DFT results

NbNiAl (No. 38), (013) surface plane / DFT-r2SCAN / surface energy γ 2.45 J m⁻²
nickel triphosphide (NiP3) (No. 204) / DFT-r2SCAN / E_f -0.33 eV/atom [experiment: formation enthalpy -48 kcal/mol (298 K)]
Zr4WC4 (No. 87) / DFT-r2SCAN / total magnetic moment per atom 0.00 μB per atom
Mn5Fe (No. 65) / DFT-r2SCAN (remark: not an altermagnet) / maximum spin polarization of the current over all directions 0.00 % / max. AM spin splitting 0.00 eV / average altermagnetic spin splitting 0.000 eV
BaAg2O2 (No. 164), (11-21) surface plane / DFT-r2SCAN (remark: perhaps lowered by a distortion) / surface energy γ 0.30 J m⁻²
manganese selenogallate (MnGa2Se4) (No. 82) / DFT-HSE06 / theoretical smallest valence-to-conduction band separation at the same k-point 2.70 eV / bandgap calculated with spin–orbit coupling (SOC) 2.65 eV [experiment: band gap 2.5 eV (single crystal, 298 K, optical absorption edge), optical gap 2.5 eV (at 298 K, from a Tauc plot of absorption, on a single crystal)]
A-site-ordered perovskite NaCu3Ru4O12 / DFT-r2SCAN / site magnetic moment (max.) 1.05 Bohr magnetons / net magnetization 0.35 T / magnitude of the spin polarization at the Fermi level 100 %
BaSrNiWO6 (No. 216) / r²SCAN+U / bulk modulus B0 150 GPa
Sr2In7 (No. 164) / DFT-r2SCAN / total magnetic moment per atom 0.00 μB per atom
MgGe(BO3)2 (No. 148) / AFQMC on cohesion (with the RPA's size correction) / atomisation energy per atom calculated with AFQMC 5.956 eV/atom / fraction of the cohesive energy due to electron correlation 31 %
NaAg4F5 (No. 87), (100) surface plane / r²SCAN+rVV10 / surface energy γ 0.64 J m⁻²
LaOsSi2 (No. 11) / DFT-r2SCAN / volume per atom 19.3 Å³ per atom